Simulation summary

At the r2SCAN+D3(BJ) level, Mo₃WSe₄S₄ (space group Cm) shows an average volume per atom of 19.3 Å³/atom. According to PBEsol, TaTi₄C₅ (tantalum titanium carbide) (space group I4/m) has an average volume per atom of 10.1 Å³/atom. According to PBEsol, Li₄Sn₂SO₅ (space group Cm) has an average volume per atom of 13.3 Å³/atom. At the PBEsol level, the Ta-Nb compound Ta₆Nb (space group R-3) shows an average volume per atom of 17.6 Å³/atom. At the r²SCAN level, H₃InNF₃ (space group Aem2) shows an average volume per atom of 10.8 Å³/atom. According to PBEsol, MgWN2 (space group P63/mmc) has an average volume per atom of 9.6 Å³/atom. At the r²SCAN level, LaFe₂AsN (space group Cmcm) shows an average volume per atom of 14.3 Å³/atom. According to PET-OMAD-S (machine-learned potential), Ga₂AlB₂As₅ (space group R3m) has an average volume per atom of 18.9 Å³/atom. At the r2SCAN+rVV10 level, YMn2PN (space group Cmcm) shows an average volume per atom of 13.3 Å³/atom. According to r²SCAN, the Ni-Pt-Sn compound NiPtSn (space group P2₁/m) has an average volume per atom of 16.2 Å³/atom. According to r²SCAN, Cu5Ge (space group Cmmm) has an average volume per atom of 12.0 Å³/atom. At the SevenNet-0 (machine-learned potential) level, the Ti-Pt-Au compound TiPtAu₇ (space group Imm2) (remark: doubtful: it relaxed to a cell whose proportions differ from the given one's by over 8%) shows an average volume per atom of 17.5 Å³/atom. At the r²SCAN level, the Ca-Mg-Ag compound CaMg₂Ag₄ (space group I4/mmm) shows an average volume per atom of 20.3 Å³/atom. According to PBEsol, In₃Al₃N₅As (space group Cm) has an average volume per atom of 14.5 Å³/atom. At the PBEsol level, the Co-Rh-Ni-Al compound Co₂RhNi₂Al₅ (space group Amm2) shows an average volume per atom of 11.9 Å³/atom. At the r²SCAN level, Au₃SnSb₂ (gold tin antimonide) (space group I4/mmm) shows an average volume per atom of 23.3 Å³/atom. According to r²SCAN, the La-Co-Ni compound La₃Co₂Ni₄ (space group C2/m) has an average volume per atom of 18.9 Å³/atom. According to HSE06, YBiV₂O₈ (yttrium bismuth vanadium oxide) (space group I-4m2) has an average volume per atom of 13.8 Å³/atom. At the PBEsol level, Al₇BSb₈ (space group Imm2) shows an average volume per atom of 29.2 Å³/atom. According to GFN1-xTB (tight binding), InAlGa₄PAs₅ (space group Cm) has an average volume per atom of 23.6 Å³/atom. At the rev-vdW-DF2 level, Sb₈TeSe₂ (space group C2/m) shows an average volume per atom of 30.1 Å³/atom. According to LDA+U, CsRbCdNiF₆ (space group F-43m) (remark: not the ground state) has an average volume per atom of 14.5 Å³/atom. At the vdW-DF3-opt2 level, the Sc-V-Fe compound ScVFe₂ (space group P4/mmm) shows an average volume per atom of 12.9 Å³/atom. At the PET-OMat-S (machine-learned potential) level, the Mn-Pt-Al compound Mn₂PtAl₃ (space group P4/mmm) shows an average volume per atom of 13.2 Å³/atom. At the r2SCAN+rVV10 level, GeBiTe₃ (space group P2₁/m) shows an average volume per atom of 31.1 Å³/atom. At the MACE-MPA-0 (machine-learned potential) level, Cs₂RbKCd₄Sb₂As₂ (space group P1) shows an average volume per atom of 34.8 Å³/atom. According to MACE-MPA-0 (machine-learned potential), the Tb-Ni-Sn compound Tb₂Ni₂Sn (space group P4/mbm) has an average volume per atom of 20.2 Å³/atom. At the r²SCAN level, ZnAlNO (space group Pca2₁) shows an average volume per atom of 11.0 Å³/atom. At the r²SCAN level, the Pt-Au compound Pt₃Au (space group Pm-3m) shows an average volume per atom of 15.8 Å³/atom. At the r²SCAN level, the Nb-Ag compound Nb₄Ag₃ (space group P6/mmm) shows an average volume per atom of 17.7 Å³/atom. According to PET-MAD-S 1.6 (machine-learned potential), AcTlSe₂ (actinium thallium selenide) (space group R-3m) has an average volume per atom of 34.2 Å³/atom. In the lab, K2NiO2 (I4/mmm) shows a volume of 20.06 Å³/atom (diffraction). At the r²SCAN level, K₂NiO₂ (potassium nickel oxide) (space group I4/mmm) shows an average volume per atom of 19.6 Å³/atom.